First-principles data

PBE run on GeSnSi2O8 (P3, trigonal) finished: formation energy from the elements = -2.11 eV/atom
r²SCAN run on omega-phase titanium, neutral single vacancy (14-fold site), vs. pure elements, 36 atoms/cell finished: formation energy E_f = 3.65 eV
PBEsol run on ScInGa2O6 (R3, rhombohedral) finished: mean atomic volume = 10.8 Å^3/atom
PBE run on HfZr2N3 (P-3m1, trigonal) finished: DOS near EF (about ±0.4 eV) = 0.296 states/eV per atom
HSE06@PBE run on polar orthorhombic zirconia, (100) face, 5.3 Å thick film finished: IP = 8.55 eV
PBEsol run on ZrSnS4 (P2/m, monoclinic), two-dimensional crystal, 2-layer finished: electron affinity = 6.52 eV
PBEsol run on zinc-blende cadmium sulfide, (110) face, 8.2 Å thick film finished: IP = 6.00 eV; vs expt.: CdS (phase not stated): ionisation energy = 6.7 eV (single crystal, (110) face, 1x1 surface)
r²SCAN run on rock-salt zirconium nitride, C incorporated on the N sublattice, 6.25% C doping finished: DOS near EF (about ±0.4 eV) = 0.309 states/eV per atom
PBE run on NbMoN2 (Pmm2, orthorhombic), Sb incorporated on the Mo sublattice, 25% Sb doping finished: DOS near EF (about ±0.4 eV) = 0.395 states/eV per atom
PBEsol run on trigonal tellurium (P3_121, trigonal), (0001) face, 11.9 Å thick film finished: average nearest-neighbor distance = 3.041 Å, film thickness measured between the outermost atomic centers = 9.525 Å, separation of the closest pair of atoms = 3.039 Å
PET-OMAD-S (machine-learned potential) run on K4Na4AsPCl2 (Pm), Te substituting for Cl (site 2 of 2), 1 in 4 finished: substitution energy E_sub = 1.03 eV
LDA run on rock-salt TiN (Fm-3m), (001) surface, 10.5 Å film finished: work function Φ = 3.04 eV; vs expt.: TiN (Fm-3m): work function = 4.7 eV
r²SCAN run on CdPbSTe (R3m, rhombohedral), Al incorporated on the Pb sublattice, 1 out of 7 finished: calculated widest DOS gap near the Fermi level EF = 0.874 eV, calculated electronic gap between occupied and empty levels = 0.000 eV
HSE06@PBE run on hafnium silicate (HfSiO4) (I4_1/amd, tetragonal), (110) face, 4.7 Å thick film finished: IP = 9.12 eV
PBE+D4 run on BaCa2S3 (P-3m1, trigonal), (11-20) face, 4.1 Å thick film finished: IP = 4.70 eV
PBEsol run on Pt4TeS3Se4 (P3m1, trigonal), Br incorporated on the Se sublattice (site 2 of 2), 1 out of 12 finished: substitution energy E_sub = 0.28 eV
TPSS run on Mg5Pb (R32, rhombohedral), neutral Mg vacancy (next to 9 Mg and 3 Pb), magnesium-rich, 24 atoms/cell (remark: doubtful: it includes the strain energy of another functional's geometry) finished: formation energy E_f = 0.49 eV
PBEsol run on TaTi3Si4 (Pmmm, orthorhombic) finished: compression modulus = 151 GPa
PBE run on HfTiN2 (P-6m2), neutral Hf vacancy, 36-atom cell, from the pure elements finished: formation energy E_f = 3.30 eV
HSE06+D3(BJ) run on Sb4Se3Te3 (C2/m), sheet, 2 layers finished: IP = 5.20 eV
PBEsol run on Ga3AlIn2N6 (P31m), (10-10) surface, 9.9 Å film finished: electron affinity = 4.24 eV
LDA run on tantalum pentoxide (Ta2O5) (Cmmm, orthorhombic), (010) face, 12.9 Å thick film finished: γ_surf = 0.91 J/m2
PBE run on VNbN2 (P3m1, trigonal), (11-20) face, 4.7 Å thick film finished: DOS near EF (about ±0.2 eV) = 0.515 states/eV per atom
HSEsol run on wurtzite CdO (P63mc), (11-20) surface, 7.3 Å film finished: IP = 6.83 eV
PBEsol run on MgZnGe2O6 (R3, rhombohedral) finished: average electronic part of the relative permittivity = 4.000, zero-frequency electronic refractive index (directional average) = 2.000, linear birefringence (e-ray index minus o-ray index) = -0.064
SevenNet-0 (machine-learned potential) run on tetragonal BaNi2As2 finished: formation energy from the elements = -0.68 eV/atom
PBE run on akimotoite (MgSiO3) (R-3) finished: mean atomic volume = 9.0 Å^3/atom; vs expt.: volume = 8.75 Å³/atom (diffraction)
LDA run on SnPt2Se6 (C2/m, monoclinic), two-dimensional crystal, 1 monolayer finished: electron affinity = 4.62 eV
PBE run on Ge2STe (Cm), (010) surface, 12.1 Å film finished: γ_surf = 0.22 J/m2
PET-OMat-S (machine-learned potential) run on ScTaRu2Si2 (Pmn21) finished: softest optical mode frequency at q = 0 (negative if unstable) = 91.46 cm⁻¹
PBEsol run on VTiCN (R3m, rhombohedral), O incorporated on the N sublattice, 25% O doping finished: unit-cell parameter a = 2.954 Å, c-axis length = 14.55 Å, average distance from the impurity site to the 6 nearest atoms = 2.189 Å, relative variation of the volume per atom = 0.914 %
vdW-DF-cx run on KCdSb (P4/nmm), S substituting for Sb, 1 in 8 (remark: doubtful: it includes the strain energy of another functional's geometry) finished: substitution energy E_sub = -0.62 eV